Simulation summary

| crystal | symmetry | system | method | remark | result | observed |
|---|---|---|---|---|---|---|
| Pd₃AgAu₄In₄ | P3m1, #156 | - | AM05 | doubtful: it includes the strain energy of another functional's geometry | heat of formation -0.3 eV per atom | - |
| Ba2SrIn | I-4 | (100) surface, 14.1 Å film | rev-vdW-DF2 | doubtful: it includes the strain energy of another functional's geometry | surface energy σ 0.4 J/m2 | - |
| MgCo₄Ga₃ | R-3m, #166 | In at the Ga position (In_Ga) (8-fold site), sublattice concentration 1/12 | PBEsol | - | density of states within about 0.4 eV of the Fermi energy 0.551 states/eV per atom | - |
| ZnHg₂In₃P₃S₃ | Cm, #8 | - | PBEsol | doubtful: the gap is so narrow that the bands may be inverted | directionally averaged hole effective mass (harmonic mean) 0.127 m0 | - |
| UOTe (uranium oxytelluride) | P4/nmm, #129 | neutral O-site vacancy (V_O), 24-site supercell | r2SCAN | doubtful: the cells may be in different spin or electronic states, so their differences needn't come from the stated change | density of states within about 0.4 eV of the Fermi energy 0.627 states/eV per atom | - |
| Na4Ag2PSb | Amm2 | Si substituting for Sb, 1 in 4 | r2SCAN | - | calculated widest gap in the density of states around E_F 0.257 eV; calculated HOMO-LUMO gap 0.000 eV | - |
| Hf3Nb3Pd4Al6 | Amm2 | - | HSE06 | - | volume per atom 17 A^3/atom | - |
| LaAgSb₂ | P4/nmm, #129 | - | r2SCAN | - | unit cell dimension a 4.405 Å; lattice constant c 11.06 Å; mass density 7.587 g cm⁻³; average nearest-neighbor distance 3.039 Å; minimum atomic pair distance r_min 2.878 Å | a = 4.394, c = 10.868 Å (tetragonal layered, single crystal, 240 K, single-crystal X-ray diffraction) |
| GeO (germanium monoxide) | Pmn2₁, #31 | free-standing 2D crystal, 4L | LDA | - | ionisation energy 5.1 eV | - |
| FeIrB | Fdd2, #43 | - | HSE06 | - | density of states within about 0.4 eV of the Fermi energy 0.245 states/eV per atom; spin polarization ratio near the Fermi energy -43.80 %; largest on-site spin moment 3.206 μ_B | - |
| (11-20)-oriented Co₂Al₅ surface | R-3m, #166 | d_slab = 4.1 Å | PBEsol | - | density of states within about 0.2 eV of the Fermi energy 0.840 states/eV per atom; spin polarization ratio near the Fermi energy -35.00 %; largest on-site spin moment 1.322 μ_B | - |
| ScZn₂Ga | P4/mmm, #123 | Sn at the Ga position (Sn_Ga), sublattice concentration 1/8 | LDA | - | density of states within about 0.4 eV of the Fermi energy 0.524 states/eV per atom | - |
| Mg2La3In4 | C2/m | (010) surface, 7.4 Å film | r2SCAN+D3(BJ) | doubtful: it includes the strain energy of another functional's geometry | surface energy σ 1.1 J/m2 | - |
| Y₈Si₃Te₄Se | R-3m, #166 | - | PBEsol | - | density of states within about 0.4 eV of the Fermi energy 0.286 states/eV per atom | - |
| (10-10)-oriented TaCo₃ surface | P6₃/mmc, #194 | d_slab = 8.8 Å | PBEsol | - | density of states within about 0.2 eV of the Fermi energy 1.239 states/eV per atom; spin polarization ratio near the Fermi energy -39.35 %; largest on-site spin moment 1.452 μ_B | - |
| SrZnSb2 | I4/mmm | neutral Zn-on-Sb antisite (8-fold site), 40-atom cell | HSE06 | - | calculated HOMO-LUMO gap 0.000 eV | - |
| (010)-oriented BaSiTe₃ surface | P-1, #2 | d_slab = 7.7 Å | PBEsol+D3(BJ) | - | calculated E_g 1.2 eV | - |
| (100)-oriented ZrMnPt₂ surface | I4/mmm, #139 | d_slab = 8.0 Å | mBEEF | - | total magnetic moment per atom 1.1 μ_B/atom | - |
| C40 TiSi2 | P6222 | (0001) surface, 4.4 Å film | HSE03 | - | density of states within about 0.2 eV of the Fermi energy 0.531 states/eV per atom | - |
| BaSn₄Sb₂ | R-3m, #166 | neutral Sn-site vacancy (V_Sn) (10-fold site), 28-site supercell | MS0 | doubtful | density of states within about 0.4 eV of the Fermi energy 0.444 states/eV per atom | - |
| Sc₅Ga₂Si | Fmmm, #69 | Nb at the Sc position (Nb_Sc) (11-fold site), sublattice concentration 1/20 | PBEsol | - | density of states within about 0.4 eV of the Fermi energy 1.087 states/eV per atom | - |
| TaCrMo₄ | P2/m, #10 | - | HSE06 | - | volume per atom 15 A^3/atom | - |
| Cd₅ZnS₅Te | P3m1, #156 | neutral Cd-site vacancy (V_Cd) (site 5 of 5), 36-site supercell | B3PW91 | doubtful | calculated widest gap in the density of states around E_F 0.466 eV; total magnetic moment per cell 0.500 μ_B; largest on-site spin moment 0.108 μ_B | - |
| PdAu₅In₂ | Pbam, #55 | - | HSEsol | - | density of states within about 0.4 eV of the Fermi energy 0.291 states/eV per atom | - |
| GeSbSe₃ | R-3, #148 | - | HSE06+D3(BJ) | - | heat of formation -0.3 eV per atom | - |
| LuScB₂O₆ | R-3, #148 | - | TPSSh | - | calculated E_g 5.9 eV | - |
| Ge₄Si₉C | Cm, #8 | neutral Si-site vacancy (V_Si) (site 9 of 9), 28-site supercell | r2SCAN | - | density of states within about 0.4 eV of the Fermi energy 0.158 states/eV per atom | - |
| (001)-oriented Mn₂Fe₅ surface | P-1, #2 | d_slab = 12.3 Å | HSE12s | doubtful | spin polarization ratio near the Fermi energy -27.13 % | - |
| PtBi2 | P-3m1 | neutral Pt interstitial, 27-atom cell, Bi-rich | PBEsol | - | defect formation enthalpy ΔH_f 0.3 eV | - |
| Ba2Ag3ZnAl4 | P-4m2 | neutral Zn-on-Al antisite (site 3 of 3), 30-atom cell | r2SCAN+SOC | - | density of states within about 0.4 eV of the Fermi energy 0.500 states/eV per atom | - |
| PbVO3Cl | Pnma | - | PBEsol | - | calculated E_g 2.0 eV | band gap 2.25 eV (powder, diffuse reflectance) |
| Ba₂AgZn₃Sb₄ | P-4m2, #115 | Sn at the Sb position (Sn_Sb) (site 1 of 3), 25% Sn-doped | HSE06 | - | density of states within about 0.4 eV of the Fermi energy 0.187 states/eV per atom | - |